compound	symmetry	case	theory	remark	result	experimental value
Ni1 Se4 W1	P2/c	+1.5% axial strain along [100] at fixed cross-section	HISS	-	electronic density of states near the Fermi level (within about 0.4 eV) 0.454 states/eV per atom	-
Mn7 Ni1	Pmmm	-	MACE-MPA-0 (machine-learned potential)	-	bulk modulus K 112 GPa	-
Ba1 Cu1 Ni1 O5 Y1	P4mm	-	r2SCAN meta-GGA	-	atomic volume 12.2 Å3/atom	-
Co1 Ga4 Ir1 Sc2	Amm2	-	SCAN+rVV10	doubtful: it includes the strain energy of another functional's geometry	formation enthalpy -0.73 eV per atom	-
As2 N2 Ni1 Sn1 Th2	P-4m2	-	r2SCAN meta-GGA	-	spectral reflectance at 589 nm 41.07 %; real part of the complex refractive index at 589 nm 4.136; optical extinction coefficient at a wavelength of 589 nm 1.302; real part of the complex refractive index at 193 nm 1.328; optical extinction coefficient at a wavelength of 193 nm 2.464	-
orthorhombic MoF6	-	-	M05-2X	-	theoretical band gap 9.64 eV	-
Cl4 Cs2 O2 U1	C2/m	+4.5% (010) biaxial strain	r2SCAN meta-GGA	-	strain energy per atom 8.871 meV per atom; average of the two in-plane principal stresses (tension taken as positive) 0.987 GPa	-
AgH4WNO4	I-4	-	rev-vdW-DF2	-	atomic volume 13.4 Å3/atom	-
Be1 Cu2 Ge1 Se4	I-42m	-	PET-OMAD-S (machine-learned potential)	without LO-TO splitting	highest optical phonon frequency at Γ 501 1/cm	-
Co1 Pd2 Pt1 Te6	R-3	-	HSE06 hybrid DFT	-	formation enthalpy -0.32 eV per atom	-
Ba2 Cl1 K1 O6	R-3m	-	MACE-MPA-0 (machine-learned potential)	-	formation enthalpy -1.13 eV per atom	-
rutile MgF2	-	+1% (110) biaxial strain	DD-r2SCANH	-	theoretical Eg (direct) 13.53 eV	unstrained MgF2 (P42/mnm): band gap 12.2 eV
Bi1 O6 Pb2 Sc1	R-3	-0.75% axial strain in the [0001] direction	optPBE-vdW	-	CBM effective mass 0.55 m₀	-
C7H6N4Se	P-1	-	HSE06+D3(BJ)	doubtful	CBM effective mass 4.23 m₀	-
Au3 Mn2	I4/mmm	+1% (001) biaxial strain	rSCAN	-	electronic density of states near the Fermi level (within about 0.2 eV) 0.353 states/eV per atom; spin polarization around the Fermi energy -19.61 %; maximum spin magnetic moment on a single atom 4.145 Bohr magnetons	-
S1 Se2 Te3 Zn6	Pm	+3% (001) biaxial strain	optB88-vdW	-	theoretical band gap 0.90 eV	-
anti-ReO3 Cu3N	-	-	GW (G0W0@r2SCAN)	-	theoretical band gap 0.21 eV	band gap 1.75 eV
Ga4 Sc1 Ta2	I4/mmm	+1.5% (001) biaxial strain	LDA+SOC	-	theoretical band gap 0.00 eV	-
B3 W2	Cmcm	-	MACE-MPA-0 (machine-learned potential)	-	Voigt–Reuss–Hill shear modulus 170.1 GPa; E_VRH 439.3 GPa; isotropic Poisson ratio (VRH) 0.291; longitudinal wave velocity of the polycrystalline aggregate 6.385 km/s; S-wave velocity of the polycrystalline material 3.467 km/s; Debye temperature ΘD from the average sound velocity 545.9 K	-
Mn2 Te6 Ti1	P-3m1	-	rev-vdW-DF2	-	atomic volume 25.5 Å3/atom	-
trirutile-type MgBi2O6	-	-	HSE06 hybrid DFT	-	theoretical band gap 1.04 eV	band gap 1.8 eV (powder, optical band gap)
Ca2 O4 Re1	I4/mmm	-	r2SCAN meta-GGA	-	formation enthalpy -2.44 eV per atom	-
As2 Br3 Fe2 N3	P1	-	rVV10	doubtful	CBM effective mass 0.52 m₀	-
Br1 Cl5 Rb2 Ti1	I4mm	+2.25% axial strain along [110] at fixed cross-section	HSE06 hybrid DFT	-	theoretical band gap 3.15 eV	-
Co6 Ti1 W1	Fm-3m	-	PET-OMat-S (machine-learned potential)	-	Voigt–Reuss–Hill shear modulus 123.0 GPa; E_VRH 309.2 GPa; elastic constant C11 312.3 GPa; elastic constant C12 162.0 GPa; elastic constant C44 171.1 GPa; isotropic Poisson ratio (VRH) 0.257	-
Si7 Sn9	P3m1	-0.75% (0001) biaxial strain	MACE-MPA-0 (machine-learned potential)	-	atomic volume 28.2 Å3/atom	-
Bi1 Ca2 Cd1 Sb1	Cmc2_1	-	MACE-MPA-0 (machine-learned potential)	without LO-TO splitting	highest optical phonon frequency at Γ 212 1/cm	-
1T-SiTe2	P-3m1	-1.5% axial strain in the [11-20] direction	r2SCAN+rVV10	-	electronic density of states near the Fermi level (within about 0.2 eV) 0.393 states/eV per atom; average band velocity magnitude at EF 5.302 10⁵ m/s	-
Cu6 Ge1 Pt1	P-6m2	-	SevenNet-l3i5 (machine-learned potential)	-	elastic constant C44 32.33 GPa; isotropic Poisson ratio (VRH) 0.391; longitudinal wave velocity of the polycrystalline aggregate 4.393 km/s; S-wave velocity of the polycrystalline material 1.861 km/s; Debye temperature ΘD from the average sound velocity 267.1 K	-
Na2AgP	Cmcm	-	DFT (PBEsol)	doubtful	CBM effective mass 0.25 m₀	-
Ti2W5	C2/m	+0.8% uniaxial strain along [010]	r2SCAN meta-GGA	-	maximum first-shell bond length around titanium 3.199 Å; mean ε_trans -0.245 %	-
Ca1 In6 Ni2 Pd2	Amm2	-	HSE06 hybrid DFT	doubtful: it includes the strain energy of another functional's geometry	formation enthalpy -0.44 eV per atom	-